When rhombohedral sodium lithium tantalum oxide (NaLiTa₂O₆) (R3, No. 146) is calculated with GGA-PBE, the static permittivity is 49.8.
When ScAlN2 (R3m) (+1.5% biaxial strain in the (10-10) plane, other dimensions held) is calculated with GGA-PBEsol, the static permittivity is 11.6.
When Mg3CdS4 (P-43m) is calculated with GGA-PBEsol, the static permittivity is 7.2.
Experimentally, KNbO3 (Amm2) has a static permittivity of 1000 (component relevant to r42). We ran GGA-PBEsol on rhombohedral KNbO3 (R3m) and found that its static permittivity is 44.8.
We ran GGA-PBEsol on rhombohedral LiSbTe₂ (R3̄m, No. 166) (remark: doubtful) and found that its static permittivity is 98.5.
When delta-ZnCl₂ is calculated with PBE+D3(BJ), the static permittivity is 5.6.
When unstrained C (diamond, Fd-3m) is measured, the static permittivity is 5.8. We ran r2SCAN+D3(BJ)-ATM on C (Fd-3m) (+1.5% biaxial strain in the (001) plane) and found that its static permittivity is 5.8.
We ran GGA-PBEsol on ScGaAl2N4 (P-42m) and found that its static permittivity is 10.4.
When LaCl3 (P63/m) is measured, the static permittivity is 8.02 (hexagonal, single crystal, in the basal plane, 82 K, IR reststrahlen reflection fit). When hexagonal LaCl3 (P63/m) is calculated with GGA-PBE, the static permittivity is 10.0.
In the lab, unstrained CuAlO2 (R-3m) shows a static permittivity of 9.3 (single crystal, in the basal plane, infrared reflectance and fringe fit). When delafossite CuAlO₂ (R3̄m, No. 166) (+1.2% (0001) biaxial strain) is calculated with GGA-PBE, the static permittivity is 9.6.
We ran GGA-PBE on rhombohedral KScPBr (R3m, No. 160) and found that its static permittivity is 14.2.
When Y2ScInN4 (C2/m) (+2.4% uniaxial strain along [001], other dimensions held) is calculated with GGA-PBEsol, the static permittivity is 57.8.
We ran GGA-PBEsol on CuAu-ordered Ga₂PAs (uniaxial strain ∥ [001]: +0.5%) (remark: doubtful) and found that its static permittivity is 14.3.
Experimentally, unstrained GaN (2H, P63mc) has a static permittivity of 8.9. When gallium nitride (GaN) (-1.5% (0001) biaxial strain) is calculated with GGA-PBE, the static permittivity is 10.5.
As measured, unstrained AlSb (zincblende, F-43m) has a static permittivity of 11. We ran GGA-PBEsol on aluminum antimonide (AlSb) (uniaxial strain ∥ [110]: -2.4%) and found that its static permittivity is 13.1.
In experiments on GeO2 (phase not stated), the static permittivity is 7.44 (in the basal plane, 298 K, infrared). When α-quartz GeO₂ (P3₂21, No. 154) is calculated with GGA-PBEsol, the static permittivity is 6.4.
We ran GGA-PBE on trigonal magnesium zinc oxide (MgZnO₂) (P3m1, No. 156) (uniaxial strain ∥ [11̄00]: -0.5%) and found that its static permittivity is 7.8.
We ran r2SCAN meta-GGA on trigonal Al₂PAs (P3m1, No. 156) (-0.75% (0001) biaxial strain) and found that its static permittivity is 9.8.
In the lab, unstrained HgO (Pnma) shows a static permittivity of 12.6 (298 K, red form, at 100 kHz). When HgO (P3221) (-0.75% uniaxial strain along [1-100]) is calculated with r2SCAN+D3(BJ)-ATM, the static permittivity is 10.3.
As measured, unstrained CdSe (hexagonal, P63mc) has a static permittivity of 10.6 (298 K). We ran GGA-PBE on wurtzite CdSe (P63mc) (on the lattice of CdS) (remark: doubtful) and found that its static permittivity is 9.6.
When tetragonal LiZnPS₄ (I4̄, No. 82) ((001) biaxial strain, ε∥ = -4.5%, ε⊥ = 0) is calculated with GGA-PBEsol, the static permittivity is 7.7.
We ran GGA-PBEsol on rocksalt BaTe (Fm3̄m, No. 225) (uniaxial strain ∥ [001]: +1.2%) and found that its static permittivity is 13.0.
We ran r2SCAN meta-GGA on HfGeO4 (C2/m) and found that its static permittivity is 14.7.
In the lab, SrHf0.5Ti0.5O3 (alloy) shows a static permittivity of 62.8 (epitaxial film, grown at 750 °C). When cubic strontium hafnium titanium oxide (Sr₂HfTiO₆) (Fm3̄m, No. 225) is calculated with GGA-PBEsol, the static permittivity is 130.9.
We ran GGA-PBEsol on triclinic calcium carbide (CaC₂) (P1̄, No. 2) (input structure: variant 1 in space group P1̄) and found that its static permittivity is 9.8.
When trigonal calcium cadmium zinc sulfide (CaCdZnS₃) (P3m1, No. 156) is calculated with GGA-PBE, the static permittivity is 9.5.
When rhombohedral lithium bismuth fluoride (LiBiF₆) (R3̄, No. 148) is calculated with GGA-PBEsol, the static permittivity is 6.1.
When trigonal TiSiC₂ (P3m1, No. 156) (external pressure of 3 GPa) is calculated with GGA-PBE, the static permittivity is 19.4.
Measurements on unstrained MgF2 (P42/mnm) find a static permittivity of 5.5. We ran GGA-PBE on rutile MgF₂ ((001) biaxial strain, ε∥ = +2%, ε⊥ = 0) and found that its static permittivity is 5.7.
When orthorhombic Si₂SnGeO₈ (Cmm2, No. 35) is calculated with GGA-PBEsol, the static permittivity is 14.3.
Experimentally, Si (Fd-3m) at ambient pressure has a static permittivity of 12 (298 K). We ran DFT-LDA on Si (external pressure of 1.5 GPa) and found that its static permittivity is 13.2.
We ran PBE+D3(BJ) on rhombohedral PtSO (R3m, No. 160) and found that its static permittivity is 13.0.